Simulation summary

BiIn4AgNi6 (Imm2), Au_Ni (site 1 of 2), 1/18 substitution by HSE06 hybrid DFT → density of states within about 0.4 eV of the Fermi energy 0.350 states/eV per atom
Al2Fe3Ti (P4/mmm), neutral Al_Ti, cell size N_atoms = 24 by HSE06 hybrid DFT → density of states within about 0.4 eV of the Fermi energy 0.225 states/eV per atom, spin polarization around the Fermi energy -23.85 %, net spin magnetization integrated over the cell 9.954 μ_B, highest spin magnetic moment among all atomic sites 2.395 μ_B
α-molybdenum diboride (P6/mmm), Zr_Mo, with 12.5% zirconium by HSE06 hybrid DFT → density of states within about 0.4 eV of the Fermi energy 0.357 states/eV per atom
VNb2Si2 (P4/mbm), neutral C_i, cell size N_atoms = 30 by r2SCAN+SOC → density of states within about 0.4 eV of the Fermi energy 0.633 states/eV per atom
InIr2Ti2 (P4/mbm), neutral Va_Ti, cell size N_atoms = 30 by DFT (PBEsol) → density of states within about 0.4 eV of the Fermi energy 0.708 states/eV per atom
Heusler FeCo2Si by r2SCAN meta-GGA → density of states within about 0.4 eV of the Fermi energy 0.311 states/eV per atom, spin polarization around the Fermi energy -11.02 %, highest spin magnetic moment among all atomic sites 3.124 μ_B [measured: ordered moment 2.6 μB (L2_1 full Heusler, for Fe, 300 K, XMCD at L2)]
Cu2Au3 (I4/mmm), Fe_Cu, 1/10 substitution by DFT-LDA → density of states within about 0.4 eV of the Fermi energy 0.403 states/eV per atom, spin polarization around the Fermi energy -35.99 %, net spin magnetization integrated over the cell 3.158 μ_B, highest spin magnetic moment among all atomic sites 2.842 μ_B
Cu2SiSe3 (Imm2), neutral Va_Se (next to 3 Cu and 1 Si), cell size N_atoms = 30 by DFT-LDA → density of states within about 0.4 eV of the Fermi energy 0.166 states/eV per atom
Cu3AsS4 (P-43m), Sn substituting for As, 1 in 4 by DFT (PBEsol) → density of states within about 0.4 eV of the Fermi energy 0.394 states/eV per atom
Sn4Cu3PdSr2 (P-4m2) by r2SCAN meta-GGA → density of states within about 0.4 eV of the Fermi energy 0.415 states/eV per atom
Cr2FeSrO8 (P-3) by DFT (PBEsol) → density of states within about 0.4 eV of the Fermi energy 0.265 states/eV per atom, spin polarization around the Fermi energy -97.42 %, highest spin magnetic moment among all atomic sites 3.417 μ_B
In3La12Mg (P4/mmm) by r2SCAN meta-GGA → density of states within about 0.4 eV of the Fermi energy 1.241 states/eV per atom
ZnY6Se5 (C2/m), neutral Zn_Se (site 3 of 3), cell size N_atoms = 36 by DFT (PBEsol) → density of states within about 0.4 eV of the Fermi energy 0.420 states/eV per atom
Pt3Co3WTi (P-4m2) by DFT (PBEsol) → density of states within about 0.4 eV of the Fermi energy 0.946 states/eV per atom, spin polarization around the Fermi energy -38.64 %, highest spin magnetic moment among all atomic sites 1.420 μ_B
Pt2B (P63/mmc), F_B, 1/8 substitution by DFT (PBEsol) → density of states within about 0.4 eV of the Fermi energy 0.466 states/eV per atom
Al2NP (P-4m2) by r2SCAN meta-GGA (remark: doubtful: the average over energy may be far from the value at the Fermi level itself, and can even change the other way) → density of states within about 0.4 eV of the Fermi energy 0.117 states/eV per atom
W3NbSe5Te3 (Cm), neutral Va_Te (site 3 of 3), cell size N_atoms = 24 by r2SCAN+SOC → density of states within about 0.4 eV of the Fermi energy 0.356 states/eV per atom
OsZrAs (P31m) by HSE03 (remark: doubtful: the cell's symmetry or starting geometry may have kept it from a lower structure) → density of states within about 0.4 eV of the Fermi energy 0.412 states/eV per atom
W3TaS4Se4 (Imm2) by GFN1-xTB (tight binding) → density of states within about 0.4 eV of the Fermi energy 0.371 states/eV per atom
Zr3C2O (C2/m), N_O, 1/6 substitution by HSEsol → density of states within about 0.4 eV of the Fermi energy 0.203 states/eV per atom
Ni2Pt4GeSi2 (Pm) by DFT-LDA → density of states within about 0.4 eV of the Fermi energy 0.290 states/eV per atom
AgAuZrMg (F-43m), Ta_Zr, 1/8 substitution by HSE06 hybrid DFT → density of states within about 0.4 eV of the Fermi energy 0.363 states/eV per atom
Co8RhTa3 (P2/m), Sc_Ta (next to 12 Co), 1/6 substitution by optPBE-vdW → density of states within about 0.4 eV of the Fermi energy 1.151 states/eV per atom
Ni4Pd2FeMn (Pm), Pt_Pd (site 2 of 4), with 25% platinum by DFT (PBEsol) → density of states within about 0.4 eV of the Fermi energy 0.831 states/eV per atom, spin polarization around the Fermi energy -21.50 %, net spin magnetization integrated over the cell 19.28 μ_B, highest spin magnetic moment among all atomic sites 3.549 μ_B
Ti7HfN8 (C2/m) by r2SCAN+SOC → density of states within about 0.4 eV of the Fermi energy 0.416 states/eV per atom
NiIrGe2 (Pmc21) by DFT (PBEsol) → density of states within about 0.4 eV of the Fermi energy 0.330 states/eV per atom
V3Fe3Al2 (R3m), neutral Fe vacancy (site 3 of 3), 32-atom cell by r2SCAN+rVV10 (remark: doubtful) → density of states within about 0.4 eV of the Fermi energy 0.477 states/eV per atom, spin polarization around the Fermi energy -26.46 %, net spin magnetization integrated over the cell 13.75 μ_B, highest spin magnetic moment among all atomic sites 1.853 μ_B
PtAu15 (P-6m2), neutral Au vacancy (site 4 of 5), 32-atom cell by r2SCAN meta-GGA → density of states within about 0.4 eV of the Fermi energy 0.299 states/eV per atom
CaAu (Cmcm), neutral Ca vacancy, 24-atom cell by r2SCAN meta-GGA → density of states within about 0.4 eV of the Fermi energy 0.467 states/eV per atom
L12 zirconium trialuminide, vanadium-for-Zr substitution, 1/8 substitution by DFT (PBEsol) → density of states within about 0.4 eV of the Fermi energy 0.495 states/eV per atom
Ag2PrLaO5 (Cm) by r2SCAN+SOC → density of states within about 0.4 eV of the Fermi energy 0.330 states/eV per atom, highest spin magnetic moment among all atomic sites 1.486 μ_B, maximum absolute site-resolved orbital moment m_orb 0.374 μ_B
IrFe3 (Fm-3m), neutral Va_Fe (next to 8 Fe), cell size N_atoms = 32 by r2SCAN meta-GGA → density of states within about 0.4 eV of the Fermi energy 0.485 states/eV per atom, spin polarization around the Fermi energy -32.84 %, net spin magnetization integrated over the cell 74.3 μ_B, highest spin magnetic moment among all atomic sites 3.174 μ_B